Simulation summary

formula & space group & method & mean atomic volume [Å^3/atom] & lab value \\
\hline
TaYbBa$_{2}$O$_{6}$ & Fm$\bar{3}$m, cubic & HSEsol & 14 & volume 14.77 Å³/atom (diffraction) \\
indium orthoniobate & P2/c, monoclinic & AM05 & 12 & volume 11.96 Å³/atom (diffraction) \\